Computed values

According to r²SCAN+D3(BJ), O_F in Rb2CaZnF6 (Fm-3m) (1 in 24) (remark: doubtful: it includes the strain energy of another functional's geometry) has an energy of substitution of 4.46 eV.
At the mBEEF level, Pd_Au[0] in Ba2Pd6AuB (R-3m) (40-atom cell, from the pure elements) (remark: doubtful: it includes the strain energy of another functional's geometry) shows an E_f of 0.74 eV.
According to r2SCAN, LaScGa2(110) surface (Fm-3m) (5.0 Å film) has a surface energy of 0.89 J m⁻².
At the r2SCAN level, the (11-20) surface of Ba2CaBiO6 (R-3) (9.2 Å film) shows a density of states N(E) averaged over approximately EF ± 0.2 eV of 1.059 states/eV per atom.
At the HSE06 level, Hf2NiZnN(100) surface (P4/nmm) (8.5 Å film) shows a density of states N(E) averaged over approximately EF ± 0.2 eV of 0.271 states/eV per atom.
According to r2SCAN, Sc4InBiN2 (P-6m2) has a density of states N(E) averaged over approximately EF ± 0.4 eV of 0.471 states/eV per atom.
According to PBEsol, the (010) surface of USi (Pnma) (5.2 Å film) (remark: doubtful: the result may have an error that comes from the set-up or the analysis) has a maximum site-projected spin moment of 1.357 μ_B.
According to r2SCAN, In substituting for Sb (4-fold site) in LaCuPdSb2 (Cmme) (1 in 12) has an energy of substitution of -0.05 eV.
At the rev-vdW-DF2 level, BrI (Cmcm) (remark: doubtful: it relaxed to a cell whose proportions differ from the given one's by over 8%) shows a calculated E_gap of 0.96 eV.
According to HSEsol, Y4TaN5 (I4) has a calculated E_gap of 0.00 eV.
According to mBEEF, TiPdGe (P-62m) has a volume per atom of 15.3 Å3/atom. In the lab, TiPdGe (P-62m) shows a volume of 15.52 Å³/atom (293 K, diffraction).
At the PBEsol level, As_Se (site 4 of 6) in a sheet of PdZrWSe6 (1 in 18) shows an energy of substitution of 0.72 eV.